Simulation summary

With HSE06, we obtain for strontium ruthenium phosphide (SrRuP) (P4/nmm, no. 129) a mean density of states in a window of roughly ±0.2 eV centred on E$_F$ of 0.428 states/eV per atom, a shear modulus (VRH average) of 33.18 GPa, a Young's modulus E in the Hill approximation of 80.27 GPa, a second-order elastic constant C$_{11}$ of 164.3 GPa, a second-order elastic constant C$_{12}$ of 43.72 GPa and a second-order elastic constant C$_{13}$ of 14.12 GPa.

Calculations on Pt3Cd (Pm-3m) (on the lattice of Pt3Ag) with r²SCAN yield a mean density of states in a window of roughly ±0.2 eV centred on E$_F$ of 0.916 states/eV per atom.

With SOGGA, we obtain for calcium iridium silver carbide (Ca$_2$IrAgC) (P4/mmm, no. 123) a mean density of states in a window of roughly ±0.2 eV centred on E$_F$ of 0.371 states/eV per atom.

With PET-OMat-S (machine-learned potential), we obtain for Co2AlSi2 (P-3m1) (-0.75% biaxial strain in the (10-10) plane) (remark: without LO-TO splitting) a maximum zone-center phonon frequency (no LO-TO splitting) of 436 1/cm.

With HSEsol, we obtain for calcium magnesium germanide (CaMgGe) (P4/nmm, no. 129) (remark: doubtful) an electron effective mass of 0.41 m_e.

Calculations on the Mg-Pt-Al compound MgPt$_2$Al (I4/mmm, no. 139) with optB88-vdW yield a heat of formation of -0.98 eV atom⁻¹.

Calculations on BiSb3P4Te4 (P1) with HSE06+D3(BJ) yield a calculated lowest direct band-gap energy E$_{dir}$ of 1.006 eV.

With PBEsol, we obtain for yttrium scandium indium nitride (YSc$_2$InN$_4$) (I4/mmm, no. 139) (uniaxial [110] strain of -1%) a V/N of 12.3 Å³ per atom.

Calculations on CuBC4N4 (P-43m) (-1.5% uniaxial strain along [001]) with HSE06 yield a V/N of 16.0 Å³ per atom.

With MACE-MPA-0+D3(BJ) (machine-learned potential), we obtain for the K-Au-Bi compound K$_5$AuBi$_2$ (R-3m, no. 166) a shear modulus (VRH average) of 6.48 GPa, a Young's modulus E in the Hill approximation of 17.44 GPa, a second-order elastic constant C$_{11}$ of 35.08 GPa, a second-order elastic constant C$_{12}$ of 16.45 GPa, a second-order elastic constant C$_{13}$ of 7.48 GPa and a second-order elastic constant C$_{33}$ of 36.67 GPa.

With PBEsol, we obtain for KIBr (C2/m, no. 12) a highest phonon frequency at q = 0 for the cell used in the calculation of 184.1 1/cm and a ΔH$_{mix}$ relative to KBr$_2$ (C2/m) and KI$_2$ (C2/m) of -39.03 meV atom⁻¹.

With HSE06, we obtain for ordered Cd$_{0.5}$Hg$_{0.5}$S (I-42d, no. 122) a V/N of 25.7 Å³ per atom.

With PET-MAD-S 1.6 (machine-learned potential), we obtain for CsRbNaAlH$_6$ (F-43m, no. 216) (+1% isotropic strain within the (001) plane) a ΔE vs. the undeformed cell of 0.399 meV atom⁻¹ and an average in-plane normal stress (+ tensile, − compressive) of 0.419 GPa.

Calculations on ordered Mo$_{0.25}$W$_{0.75}$ (Immm, no. 71) (-1% isotropic strain within the (010) plane) with r²SCAN yield a lattice parameter a of 3.132 Å, a b of 4.510 Å, a c lattice constant of 8.863 Å, a theoretical density of 17.17 g/cc, a ⟨d$_{NN}$⟩ of 2.712 Å and a minimum distance from Mo to its nearest neighbors of 2.711 Å.

With MS-PBEl, we obtain for Lu2ScSn3O6 (C2/m) (remark: doubtful: it includes the strain energy of another functional's geometry) a heat of formation of -2.37 eV atom⁻¹.

With LDA, we obtain for the Sc-Cu-Sn compound Sc$_2$CuSn (F-43m, no. 216) a mean density of states in a window of roughly ±0.2 eV centred on E$_F$ of 1.937 states/eV per atom and an average Fermi velocity of 1.456 10⁵ m/s.

With PBEsol, we obtain for the La-Co-Ni compound La$_2$Co$_3$Ni (R-3m, no. 166) a bulk modulus B of 112 GPa.

Calculations on CdCo3O4 (R3m) with PET-OMat-S (machine-learned potential) (remark: not the ground state) yield a second-order elastic constant C$_{44}$ of 19.53 GPa, a Hill-averaged Poisson ratio of 0.400, a longitudinal sound speed in the polycrystalline material of 5.157 km s⁻¹, a polycrystalline shear wave velocity of 2.108 km s⁻¹ and a Debye temperature from elastic wave velocities of 299.5 K.

With SevenNet-l3i5 (machine-learned potential), we obtain for Sc4P3Se (Pm-3m) a V/N of 19.2 Å³ per atom.

Calculations on Rb2PtF6 (Fm-3m) with SOGGA11 yield a V/N of 23.7 Å³ per atom.

Calculations on CsGaSe2 (C2/c) with optB88-vdW yield a heat of formation of -1.03 eV atom⁻¹.

With r2SCAN+D3(BJ), we obtain for BSe (Fmm2, no. 42) (remark: without LO-TO splitting) a maximum zone-center phonon frequency (no LO-TO splitting) of 1003 1/cm.

With optB86b-vdW, we obtain for the W-Ru-Ni compound WRu$_2$Ni (P4/mmm, no. 123) (uniaxial [001] strain of +1%) a V/N of 13.3 Å³ per atom.

With PBEsol+SOC, we obtain for Sr$_2$CrO$_2$Cl$_2$ (I4/mmm, no. 139) (constrained to the Sr$_2$CoO$_2$Cl$_2$ lattice) a maximum atom-resolved spin moment of 3.442 μ_B and a magnitude of the largest atomic orbital magnetic moment of 0.039 μ_B.

Calculations on 2H-WTe$_2$ with rev-vdW-DF2 yield a calculated lowest direct band-gap energy E$_{dir}$ of 0.998 eV.

With r²SCAN, we obtain for the Hf-Mn-Cu-Rh compound HfMnCuRh (F-43m, no. 216) a V/N of 15.5 Å³ per atom.

With r2SCAN+SOC, we obtain for the La-Cu-Al-Ga compound LaCuAl$_2$Ga (I4mm, no. 107) (-1.5% isotropic strain within the (001) plane) a calculated band gap of 0.00 eV.

Calculations on hafnium telluride (HfTe$_3$) (P2$_1$/m, no. 11) with rVV10 yield a heat of formation of -0.56 eV atom⁻¹.

With r²SCAN, we obtain for NiAs-type SnCu (+1% isotropic strain within the (0001) plane) a V/N of 18.8 Å³ per atom. In the lab, unstrained SnCu (P63/mmc) shows a volume of 19.33 Å³/atom (diffraction).

Calculations on Na$_2$TlBiI$_3$Br$_3$ (P1, no. 1) with r²SCAN yield an average distance from Br to its 4 nearest neighbors of 3.122 Å.

Calculations on NaPtO$_6$I (P312, no. 149) with HSE06 yield a calculated band gap of 3.76 eV.

Calculations on In2Ga2As3Sb (P3m1) (+0.8% uniaxial strain along [1-100]) with PET-OMAD-S (machine-learned potential) yield a lowest zone-center optical phonon frequency (negative if imaginary) of 28.93 1/cm.